First-principles data

Within vdW-DF-cx, AuAg$_9$InGe (Pm, No. 6) is found to have a cell volume per atom of 17.5 Å3/atom.

Within DFT (r2SCAN), ThCr2Si2-type SrPd2Sb2 (I4/mmm) is found to have a DOS within ~0.2 eV of E$_F$ of 0.365 states/eV per atom.

CoPt$_3$Si$_4$ (I4mm, No. 107) was studied in DFT (PBE), where its DOS within ~0.2 eV of E$_F$ equals 0.192 states/eV per atom.

anatase-type ZrO$_2$ (+1.5% (001) biaxial strain) was studied in HSE06@PBE, where its calculated minimum direct band gap equals 5.972 eV. Experimentally, unstrained ZrO2 (monoclinic, P21/c) has a smallest direct gap of 5.3 eV (electron energy loss spectroscopy).

Hf2Se3Te (Pm) was studied in PBE+D3(BJ), where its calculated electronic band gap equals 0.00 eV.

Mn5Si3-type Y$_5$Si$_3$ (-0.5% [0001] uniaxial strain) was studied in DFT (LDA), where its DOS within ~0.4 eV of E$_F$ equals 0.682 states/eV per atom.

In2GaSb2As (Imm2) was studied in DFT (LDA), where its E$_f$ equals -0.11 eV/atom.

YPtBi (F-43m) (+1.6% uniaxial strain along [001]) was studied in DFT (LDA) (remark: without LO-TO splitting), where its ω$_{max}$(Γ) equals 170 cm⁻¹.

Cd$_2$SSe (P3m1, No. 156) (-3.6% equibiaxial strain in (0001), other strain components zero) was studied in DFT (PBE), where its lowest ω$_{opt}$(Γ) (< 0 if imaginary) equals 31.60 cm⁻¹.

Ga$_7$P$_4$Sb$_3$ (Cm, No. 8) was studied in DFT (PBE), where its E$_f$ equals -0.25 eV/atom.

Within HSE06@PBE, rhombohedral CsPbF$_3$ is found to have a calculated electronic band gap of 4.42 eV.

ErNbS$_4$ (I$\bar{4}$m2, No. 119) was studied in DFT (PBE), where its calculated electronic band gap equals 0.00 eV.

wurtzite SiC (B4-type starting model) was studied in GW (G₀W₀@PBE), where its calculated minimum direct band gap equals 4.941 eV. In experiments on SiC (3C, F-43m), the smallest direct gap is 6.0 eV (298 K).

Within DFT (PBE), KBa$_4$P$_3$O (I4/mcm, No. 140) is found to have an E$_f$ of -1.31 eV/atom.

YAgGe (P$\bar{6}$2m, No. 189) was studied in PET-MAD-S 1.6 (machine-learned potential), where its cell volume per atom equals 20.7 Å3/atom.

Within rSCAN, CoPt$_2$Al (R3m, No. 160) is found to have a magnetic moment per atom of 0.47 μB/atom.